TbRh2Si2 (I4/mmm): calculated and measured properties

### Volume
| source | value | notes |
|---|---|---|
| r2SCAN meta-GGA | 16.27 Å³/atom | calculated |
| GGA-PBE | 16.52 Å³/atom | calculated |
| experiment | 16.16 Å³/atom | diffraction |
| experiment | 16.22 Å³/atom | diffraction |